InAl2NP2 in I-4m2, neutral N vacancy, 30-atom cell, from the pure elements by PBEsol => formation energy 3.0 eV
stannite Cu2ZnGeSe4 in I-42m, Pd substituting for Cu, 1 in 8 by HSE06 (remark: doubtful: it includes the strain energy of another functional's geometry) => substitution energy 1.0 eV
cubic MgFe3C in Pm-3m, neutral Mg vacancy, 35-atom cell by PBEsol+DMFT => largest lasting moment of a d shell in the paramagnet 1.162 μB, largest instantaneous moment of a d shell 2.012 μB
trigonal Y3Ag2Al in P-3m1, (10-10)-oriented surface, 8.7 Å film by TM => calculated band gap 0.0 eV
Pd2PtGe2 in Cmc21, (100) surface, 5.7 Å film by HSEsol (remark: doubtful: it includes the strain energy of another functional's geometry) => surface energy 1.3 J/m²
cinnabar-type HgO, Te on the O site, 1 in 12 by PBEsol+D3(BJ) => calculated widest gap near the Fermi level 0.942 eV, calculated gap between filled and empty levels 0.942 eV [measured: undoped HgO (Pnma): band gap = 1.9 eV (powder)]
monoclinic HfTa5C5 in C2/m, neutral Ta vacancy (site 1 of 3), 33-atom cell by HSE06 => density of states within about 0.4 eV of the Fermi level 0.231 states/eV per atom
RhCoZnGa in F-43m, Hg substituting for Ga, 1 in 8 by r2SCAN => lattice constant a 5.881 Å, mean distance from the doped site to its 8 nearest neighbours 2.634 Å, change in volume per atom 1.853 %
Al3B2P4As in Cm, (010) surface, 7.1 Å film by HISS+SOC => calculated smallest direct gap 2.055 eV
layered hexagonal MgMoN2, Mn on the Mg site, 25% Mn by HSE06 => calculated widest gap near the Fermi level 1.061 eV, calculated gap between filled and empty levels 1.061 eV, net spin moment of the cell 5 μB, largest spin moment on one atom 4.324 μB
Co2PtNi8 in C2/m, (100) surface, 6.1 Å film by PBEsol => mean distance to the nearest neighbour 2.367 Å, distance between the film's outermost nuclei 5.258 Å, shortest distance between two atoms 2.318 Å
Nb4FeP in P4/mcc, Mo substituting for Nb, 1 in 16 by r2SCAN+SOC => density of states within about 0.4 eV of the Fermi level 0.867 states/eV per atom
orthorhombic Fe3O4 in Amm2, Zr on the Fe site (site 1 of 2), 1 in 18 by vdW-DF-cx (remark: doubtful: it includes the strain energy of another functional's geometry) => substitution energy -6.2 eV
SbSeCl in P21/m, neutral Se-on-Sb antisite, 24-atom cell by rev-vdW-DF2 (remark: doubtful: the moment doesn't fit the electron count, so bands are partly filled on this k-mesh) => calculated widest gap near the Fermi level 0.323 eV, calculated gap between filled and empty levels 0.000 eV
triclinic Ge3Bi2Te6 in P1 by HSE06 => density of states within about 0.4 eV of the Fermi level 0.184 states/eV per atom
monoclinic Zr2Ti2C3 in C2/m, (001)-oriented surface, 5.3 Å film by HSE06 => density of states within about 0.2 eV of the Fermi level 0.479 states/eV per atom